DFT results

* CuInGeSe<sub>4</sub> (I-4, tetragonal): HSE06+D3 cell volume per atom 23.5 Å^3/atom
* NpZrC<sub>2</sub> (P4/nmm, tetragonal): r²SCAN bulk modulus B<sub>0</sub> 159 GPa
* CaTa<sub>2</sub>O<sub>6</sub> (calcium metatantalate) (Pnma, orthorhombic): r²SCAN theoretical band gap 4.09 eV; vs expt.: CaTa2O6 (phase not stated): band gap = 4.0 eV
* Na<sub>2</sub>GeSe<sub>3</sub> (C2/m, monoclinic): HSE theoretical E<sub>g</sub>^dir 3.00 eV; vs expt.: Na2GeSe3 (P21/c): band gap = 2.6 eV (absorption edge in optical transmission)
* (C<sub>2</sub>H<sub>10</sub>N<sub>2</sub>)(Br<sub>2</sub>)Br<sub>2</sub> (C2/c, monoclinic): r2SCAN+rVV10 mass per unit volume 2.75 g/cm3, formation energy ΔE<sub>cp</sub> relative to the most competing phases 81 meV/atom, E<sub>coh</sub> 3.39 eV per atom
* Cs<sub>2</sub>AgBiBr<sub>6</sub> (cesium silver bismuth bromide) (Fm-3m, cubic): an optimally tuned hybrid with spin-orbit coupling theoretical band gap 2.63 eV; vs expt.: band gap = 1.95 eV (double perovskite, single crystal, indirect)
* K<sub>3</sub>Cu<sub>3</sub>P<sub>2</sub> (R-3m, rhombohedral): r2SCAN+rVV10 mass per unit volume 3.40 g/cm3, formation energy ΔE<sub>cp</sub> relative to the most competing phases -40 meV/atom, E<sub>coh</sub> 3.18 eV per atom
* FeOCl (iron oxychloride) (Pmn2<sub>1</sub>, orthorhombic): a study of an altermagnet's splitting in HSE06 (with r2SCAN+U's k-mesh correction) mean altermagnetic spin-splitting energy calculated with the HSE06 hybrid functional 0.007 eV
* LiCr<sub>3</sub>O<sub>8</sub> (C2/m, monoclinic), double counting: following, kelvin: 600: PBEsol+DMFT at 600 K magnetic-ion contribution to the states at the poorer edge of that gap 11 %
* LiGaO<sub>2</sub> (lithium gallate) (I4<sub>1</sub>/amd, tetragonal): GGA-PBE bulk modulus B<sub>0</sub> 124 GPa
* Pb<sub>2</sub>ZrVO<sub>6</sub> (I4mm, tetragonal): r2SCAN+U cell volume per atom 13.6 Å^3/atom
* L12 Ni3Sn (Pm-3m): GGA-PBE cell volume per atom 13.0 Å^3/atom; vs expt.: volume = 13.03 Å³/atom (diffraction)
* Tl<sub>4</sub>(OCN)Cl<sub>3</sub> (P4mm, tetragonal): r²SCAN ΔH<sub>f</sub> -0.91 eV per atom
* Ca<sub>4</sub>FeO<sub>5</sub> (C2/m, monoclinic), element: Fe: PBEsol+U+V (U and V by linear response) largest atomic magnetic moment from PBEsol+U+V 3.46 Bohr magnetons
* ScH<sub>2</sub>(BH<sub>4</sub>) (Pban, orthorhombic): r2SCAN+D4 cell volume per atom 7.1 Å^3/atom
* BaPt4Zn4 (I4/m), no spin: r2SCAN+rVV10 cell volume per atom 19.1 Å^3/atom
* SrTa<sub>2</sub>O<sub>6</sub> (strontium metatantalate) (P6<sub>3</sub>/mcm, hexagonal): r²SCAN ε<sub>elec</sub> from r2SCAN 3.74
* RbCo<sub>2</sub>F<sub>7</sub> (I4<sub>1</sub>/amd, tetragonal): r²SCAN ΔH<sub>f</sub> -2.37 eV per atom
* TlVCl<sub>3</sub> (Pm-3m, cubic): r2SCAN+U cell volume per atom 24.6 Å^3/atom
* LiMgCo<sub>2</sub>H<sub>6</sub> (P4/mmm, tetragonal), spin polarisation off: r²SCAN ΔH<sub>f</sub> -0.21 eV per atom
* HfO2 (C2/c): HSE theoretical band gap 5.86 eV; vs expt.: HfO2 (phase not stated): band gap = 5.8 eV (approximate value)
* Rb3NiO4 (I-42m): r²SCAN highest magnetic moment on any atom 0.62 Bohr magnetons, saturation magnetization 0.07 T
* BeF<sub>2</sub> (beryllium fluoride) (I4<sub>1</sub>32, cubic): GGA-PBE cell volume per atom 24.1 Å^3/atom; vs expt.: BeF2 (P6222): volume = 12.43 Å³/atom (diffraction)
* KGdCuI<sub>5</sub> (C2/c, monoclinic): r²SCAN net magnetization 0.88 μB/atom